First-principles data

Compound & Space group & System & expt. & Method & Remark & Result \\
\hline
Ir & Fm$\bar{3}$m, no. 225 & free-standing wire, 1.22 nm across and running along [111],, periodic cell of 55 atoms, current parallel to the wire, at 300 K & - & RPBE on rescaled r2SCAN geometries & not checked against measurements & G$_{ball}$ 10.1 G₀; G$_{ballistic}$/A 0.655 ×10¹⁵ S/m²; per-area ballistic conductance ratio (G/A)/(G/A)_bulk 0.349; (σ/τ)/(σ/τ)_bulk at equal constant τ 0.0990 \\
a-In-Ga-O (cation ratio In:Ga = 2:1) & - & O atom (bonded to 3 In and 1 Ga; 3.01 Å from the defect) at an O vacancy holding one H (charge +1; as H on metal; the missing O was bonded to 2 In and 1 Ga; nearest metals In at 2.0 Å, In at 2.1 Å, Ga at 2.8 Å, In at 3.1 Å and Ga at 3.2 Å) & - & HSE06 on r2SCAN geometries & such values missed their lab check; a learned potential made the glass; includes a lasting rearrangement of the glass; the sign means little, as η is near 1 & ¹⁷O quadrupolar coupling constant C_Q 1.72 MHz \\
Ta adatom on pristine freestanding monolayer h-BN & - & adsorption geometry, 72-atom sheet under periodic boundary conditions & - & r2SCAN+rVV10 & - & highest occupied molecular orbital (HOMO) energy with respect to the vacuum on the atom's side of the sheet -3.35 eV; absolute LUMO level on the vacuum scale, atom side -2.10 eV \\
ZnInGaO4 & R3m & As on Ga's site, ordered model, charge +2 & - & DFT (r2SCAN) & - & minimum principal value of the onsite force-constant tensor Φ$_{ii}$ of the arsenic atom 30.3 eV/Å²; As self-force constant in the principal direction of intermediate stiffness 41.9 eV/Å²; on-site force constant of As along the stiffest direction 41.9 eV/Å² \\
C adatom layer on the (111) face of molybdenum & - & 1.2 nm² surface supercell & - & RPBE//rev-vdW-DF2 & - & average formation energy per adsorbate at a coverage of 0.8 nm⁻², relative to gas-phase CH$_4$ and H$_2$ 1.49 eV \\
gaseous TaF3Cl & - & name: chlorotrifluorotantalum & - & ωB97X-D3(BJ) & - & zero-point energy correction 0.200 eV; lowest normal-mode frequency (harmonic) 116 1/cm; highest harmonic vibrational frequency 696 1/cm \\
gas-phase ion-pair formation e⁻ + Zn(allyl)Me → ZnMe⁺ + allyl⁻ + e⁻ & - & - & - & r2SCAN-D4//ωB97X-D3(BJ) & not checked against measurements & 0 K thermochemical threshold energy 9.30 eV \\
gaseous TaCl4(NH2) & - & - & - & PBE0-D3(BJ) & - & closest Ta-Cl separation between the central atom and its ligands 2.282 Å; d$_{max}$(Ta-Cl), center to ligand 2.318 Å; Ta-L bond length (L bound through N) 1.941 Å; q(Ta) of the central atom, IAO 1.40 e; QTAIM charge on the central Ta 2.66 e \\
Si-I & - & B at an interstitial site ($\mathrm{B_{i}}$), charge 0, spin 1/2, about Cs symmetry, nucleus: Si with 1 B at 2.02 Å and 3 Si at 2.35 to 2.38 Å, 2.02 Å from the atom with the most spin & - & hybrid DFT (HSE06) & this charge is never the stable one; the isotropic part lacks core polarization & weakest principal silicon-29 hyperfine coupling -19.5 MHz; ²⁹Si principal hyperfine coupling constant (intermediate in magnitude) -20.1 MHz; ²⁹Si A-tensor eigenvalue of greatest magnitude -22.5 MHz \\
Ni at the coincidence interface of Mo(110) with Ti-terminated TiN(111) & - & most stable site, one solute atom per 0.98 nm², matched at 14:13 surface cells, rotated by 0.8°, TiN strained by 0.2% and -2.7% & - & DFT (r2SCAN) & an idealized interface, with no sites tried inside the TiN & nearest Mo neighbor distance of the Ni solute 2.66 Å; nearest Ti neighbor distance of the Ni solute 2.69 Å; nearest N neighbor distance of the Ni solute 3.56 Å; atoms-in-molecules (AIM) charge of the Ni solute atom -0.73 e; Hirshfeld magnetic moment of the Ni solute 0.00 μB; volume of the Voronoi polyhedron around the Ni solute 15.9 Å^3 \\
La1 Pd1 & Cmcm, no. 63 & axes a < c < b & a = 3.947, b = 11.036, c = 4.663 Å (Guinier powder diffraction, on the paper's own axes) & DFT (r2SCAN) & - & unit cell dimension a 3.972 Å; cell length b 11.115 Å; unit-cell parameter c 4.643 Å \\
distorted form of the adsorbate-free c-TaN(100) surface & - & O atom (bonded to N, and to Ta of the surface) of intact adsorbed N2O, θ = 0.65 nm⁻² & - & RPBE ΔSCF on r2SCAN+rVV10 geometries & not checked against measurements; the thin slab distorts; the surface is metastable, as it has a lower form; the slab is probably too thin, so it may be 0.4 eV off; at best metastable, as a reacted form is lower & O 1s CLS vs. N-bonded O in gas-phase N$_2$O (WF of the adsorbate-free surface added) -7.63 eV \\